When tetragonal ordered KMgSb0.75P0.25 (I4mm, tetragonal) is calculated with PET-OMAD-S (machine-learned potential), the volume is 29.6 Å^3/atom.

When hexagonal MoB (P-6m2, hexagonal) is calculated with PET-OMAD-S (machine-learned potential), the volume is 11.1 Å^3/atom. In the lab, MoB (I41/amd) shows a volume of 10.23 Å³/atom (diffraction).

We ran r2SCAN on CsCl-type MgAg (at 5 gigapascals) and found that its volume is 16.9 Å^3/atom. Experiment gives MgAg (Pm-3m) at ambient pressure a volume of 17.64 Å³/atom (diffraction).

We ran PBEsol on BaCd2Sb2 (P-3m1) and found that its volume is 31.5 Å^3/atom.